First-principles data

1. V6AsN2 [P312]: PW91 mean density of states in a window of roughly ±0.2 eV centred on E$_{F}$ 0.798 states/eV per atom
2. cobalt (Co) [Fm$\bar{3}$m, cubic]: r2SCAN meta-GGA mean density of states in a window of roughly ±0.2 eV centred on E$_{F}$ 0.645 states/eV per atom, ⟨v$_{F}$⟩ 5.397 10⁵ m/s, spin polarization P close to the Fermi level -60.73 %, VRH shear modulus G 105.2 GPa, VRH Young's modulus 270.5 GPa, elastic tensor component C$_{11}$ 282.8 GPa; vs experiment: Young's modulus = 199.7 GPa (β (fcc), 298 K), C11 = 225 GPa (298 K); Co (P63/mmc): shear modulus = 75 GPa
3. L10 NiFe [P4/mmm], +1% biaxial strain in the (001) plane: PW91 mean density of states in a window of roughly ±0.2 eV centred on E$_{F}$ 0.646 states/eV per atom, ⟨v$_{F}$⟩ 4.465 10⁵ m/s, spin polarization P close to the Fermi level -47.85 %, largest local magnetic moment (spin contribution) 2.683 Bohr magnetons; vs experiment: unstrained Fe0.5Ni0.5 (alloy, Fm-3m): ordered moment = 2.54 μB (single crystal, for Fe, 300 K, disordered, neutron scattering)
4. Ba2RuSnO6 [P4/mmm], -1% uniaxial strain along [100]: DFT (PBE) mean density of states in a window of roughly ±0.2 eV centred on E$_{F}$ 0.302 states/eV per atom, spin polarization P close to the Fermi level -63.74 %, largest local magnetic moment (spin contribution) 1.496 Bohr magnetons, strain energy E$_{s}$ 0.979 meV atom⁻¹, uniaxial stress (+ tensile, − compressive) -2.220 GPa
5. Co3 Fe4 Ni1 [P4/mmm, tetragonal], [100]–[001] shear strain: +1.12%: DFT (PBEsol) mean density of states in a window of roughly ±0.2 eV centred on E$_{F}$ 0.951 states/eV per atom, spin polarization P close to the Fermi level -68.99 %, largest local magnetic moment (spin contribution) 2.766 Bohr magnetons, strain energy E$_{s}$ 0.604 meV atom⁻¹, τ$_{shear}$ 1.565 GPa
6. ordered GaP$_{0.25}$As$_{0.25}$Sb$_{0.5}$ [R3m, rhombohedral], lattice fixed to that of Al$_{4}$PAsSb$_{2}$: DFT (PBE) mean density of states in a window of roughly ±0.2 eV centred on E$_{F}$ 0.042 states/eV per atom
7. C1 Nb1 S1 Y1 [R3m, rhombohedral]: r²SCAN+rVV10 mean density of states in a window of roughly ±0.2 eV centred on E$_{F}$ 0.246 states/eV per atom, ⟨v$_{F}$⟩ 3.203 10⁵ m/s
8. Mo1 O6 Re1 Sr2 [Fm$\bar{3}$m, cubic]: DFT (PBE) mean density of states in a window of roughly ±0.2 eV centred on E$_{F}$ 0.340 states/eV per atom
9. C1 Ge2 Sn1 Zr2 [I$\bar{4}$m2, tetragonal]: DFT (PBE) mean density of states in a window of roughly ±0.2 eV centred on E$_{F}$ 0.416 states/eV per atom
10. B2NAs [P3m1], on the lattice of B2NP: DFT-LDA mean density of states in a window of roughly ±0.2 eV centred on E$_{F}$ 0.215 states/eV per atom
11. Mn2NBr [R-3m]: r2SCAN meta-GGA (remark: not the ground state) mean density of states in a window of roughly ±0.2 eV centred on E$_{F}$ 0.266 states/eV per atom, ⟨v$_{F}$⟩ 2.373 10⁵ m/s, spin polarization P close to the Fermi level -16.20 %, largest local magnetic moment (spin contribution) 4.161 Bohr magnetons
12. O6 Pb1 Ru2 Sn1 [P4/mmm, tetragonal], external pressure of 4 GPa: DFT-LDA mean density of states in a window of roughly ±0.2 eV centred on E$_{F}$ 0.933 states/eV per atom
13. As1 Cd2 Cl1 [R$\bar{3}$m, rhombohedral]: DFT-LDA mean density of states in a window of roughly ±0.2 eV centred on E$_{F}$ 0.209 states/eV per atom, ⟨v$_{F}$⟩ 6.370 10⁵ m/s
14. Al1 Co1 Cu1 Ni1 [I$\bar{4}$m2, tetragonal]: PW91 mean density of states in a window of roughly ±0.2 eV centred on E$_{F}$ 1.190 states/eV per atom, ⟨v$_{F}$⟩ 1.862 10⁵ m/s, spin polarization P close to the Fermi level -63.00 %, largest local magnetic moment (spin contribution) 0.706 Bohr magnetons
15. ε-Fe2N-type ditungsten carbide, (0001) biaxial strain, ε$_{∥}$ = -2.25%, ε$_{⊥}$ = 0: r2SCAN meta-GGA mean density of states in a window of roughly ±0.2 eV centred on E$_{F}$ 0.530 states/eV per atom, strain energy E$_{s}$ 33.00 meV atom⁻¹, average in-plane stress (tensile positive) -19.57 GPa
16. Cd1 In2 O6 Sn1 [P$\bar{6}$m2, hexagonal], lattice fixed to that of CdIn$_{2}$GeO$_{6}$: DFT (PBE) mean density of states in a window of roughly ±0.2 eV centred on E$_{F}$ 0.106 states/eV per atom
17. Ni1 Si1 V1 [F$\bar{4}$3m, cubic], (111) biaxial strain, ε = +4.5%: DFT (PBE) mean density of states in a window of roughly ±0.2 eV centred on E$_{F}$ 1.303 states/eV per atom, ⟨v$_{F}$⟩ 1.320 10⁵ m/s, spin polarization P close to the Fermi level 85.38 %, largest local magnetic moment (spin contribution) 0.846 Bohr magnetons
18. Z-phase NbCrN, (001) biaxial strain, ε = +1.2%: LAK mean density of states in a window of roughly ±0.2 eV centred on E$_{F}$ 0.395 states/eV per atom
19. Bi2RuFeO6 [C2/m], at 1.5 GPa: r²SCAN+rVV10 mean density of states in a window of roughly ±0.2 eV centred on E$_{F}$ 0.305 states/eV per atom, spin polarization P close to the Fermi level -85.41 %, largest local magnetic moment (spin contribution) 4.001 Bohr magnetons
20. O5 Ta1 W1 [Amm2, orthorhombic], lattice fixed to that of RuWO$_{5}$: DFT (PBEsol) mean density of states in a window of roughly ±0.2 eV centred on E$_{F}$ 0.306 states/eV per atom
21. niobium carbide (NbC) [P6$_{3}$/mmc, hexagonal], lattice fixed to that of NbN: DFT (PBE) mean density of states in a window of roughly ±0.2 eV centred on E$_{F}$ 0.716 states/eV per atom, ⟨v$_{F}$⟩ 3.965 10⁵ m/s
22. Pd1 Pt1 Sn8 [C222, orthorhombic]: DFT (PBE) mean density of states in a window of roughly ±0.2 eV centred on E$_{F}$ 0.352 states/eV per atom
23. C3 Ge1 Pb4 [P$\bar{4}$m2, tetragonal], external pressure of 6 GPa: DFT-LDA mean density of states in a window of roughly ±0.2 eV centred on E$_{F}$ 0.121 states/eV per atom
24. ruthenium tetraboride (RuB$_{4}$) [Pnnm, orthorhombic], -1.2% axial strain in the [100] direction: DFT (PBE) mean density of states in a window of roughly ±0.2 eV centred on E$_{F}$ 0.221 states/eV per atom, strain energy E$_{s}$ 0.864 meV atom⁻¹, uniaxial stress (+ tensile, − compressive) -3.156 GPa
25. Au1 Fe6 Pt1 [P4/mmm, tetragonal], +1.5% axial strain in the [110] direction: AM05 mean density of states in a window of roughly ±0.2 eV centred on E$_{F}$ 1.014 states/eV per atom, spin polarization P close to the Fermi level -64.64 %, largest local magnetic moment (spin contribution) 2.625 Bohr magnetons
26. S3 Se1 Sn1 Ti1 [P3m1, trigonal], external pressure of 6 GPa: r²SCAN+rVV10 mean density of states in a window of roughly ±0.2 eV centred on E$_{F}$ 0.352 states/eV per atom
27. Ga2 N1 P1 [P4/mmm, tetragonal]: RPBE mean density of states in a window of roughly ±0.2 eV centred on E$_{F}$ 0.397 states/eV per atom, ⟨v$_{F}$⟩ 5.597 10⁵ m/s
28. Hg2 Th1 [P6$_{3}$/mmc, hexagonal]: DFT (PBEsol) mean density of states in a window of roughly ±0.2 eV centred on E$_{F}$ 0.524 states/eV per atom, VRH shear modulus G 38.17 GPa, VRH Young's modulus 100.5 GPa, elastic tensor component C$_{11}$ 156.9 GPa, elastic tensor component C$_{12}$ 90.89 GPa, elastic tensor component C$_{13}$ 62.38 GPa
29. Sb1 Sc1 Se1 Te2 [R3m, rhombohedral], (0001) biaxial strain, ε = -2%: PBE+D3(BJ) (remark: doubtful) mean density of states in a window of roughly ±0.2 eV centred on E$_{F}$ 0.034 states/eV per atom
30. NbPBr [P3m1]: r²SCAN+rVV10 mean density of states in a window of roughly ±0.2 eV centred on E$_{F}$ 0.826 states/eV per atom, ⟨v$_{F}$⟩ 3.091 10⁵ m/s
31. CdAg3 [I4/mmm]: DFT (PBE) mean density of states in a window of roughly ±0.2 eV centred on E$_{F}$ 0.261 states/eV per atom, ⟨v$_{F}$⟩ 14.04 10⁵ m/s
32. Co1 Ge3 Hf3 Pd2 [Amm2, orthorhombic], lattice fixed to that of Ti$_{3}$CoPd$_{2}$Ge$_{3}$: optB88-vdW mean density of states in a window of roughly ±0.2 eV centred on E$_{F}$ 0.561 states/eV per atom